{"formula": "hexagonal SnSbF", "sg": "P-6m2", "case": "at 2 GPa", "xc": "DFT-LDA", "average volume per atom [Å^3/atom]": 19.2}
{"formula": "B1 MgO", "measured": "volume 9.34 Å³/atom (296 K, diffraction)", "xc": "PET-MAD-S 1.6 (machine-learned potential)", "average volume per atom [Å^3/atom]": 9.3}
{"formula": "cubic HfZr3C4", "sg": "Pm-3m", "xc": "r2SCAN meta-GGA", "average volume per atom [Å^3/atom]": 12.9}
{"formula": "hexagonal LiCu5", "sg": "P6/mmm", "xc": "PET-OMAD-S (machine-learned potential)", "average volume per atom [Å^3/atom]": 13.3}
{"formula": "monoclinic Pt2GeSi", "sg": "P2_1/m", "xc": "DFT (PBEsol)", "average volume per atom [Å^3/atom]": 15.6}
{"formula": "trigonal Pt2Ga3", "sg": "P-3m1", "measured": "volume 15.95 Å³/atom (diffraction)", "xc": "DFT (PBEsol)", "average volume per atom [Å^3/atom]": 16.3}
{"formula": "monoclinic SnSiO4", "sg": "P2_1", "case": "+1.6% biaxial strain in the (100) plane", "xc": "DFT (PBE)", "average volume per atom [Å^3/atom]": 18.6}
{"formula": "monoclinic SiGe", "sg": "Cm", "case": "-3% uniaxial strain along [100]", "xc": "Tersoff (force field)", "average volume per atom [Å^3/atom]": 23.2}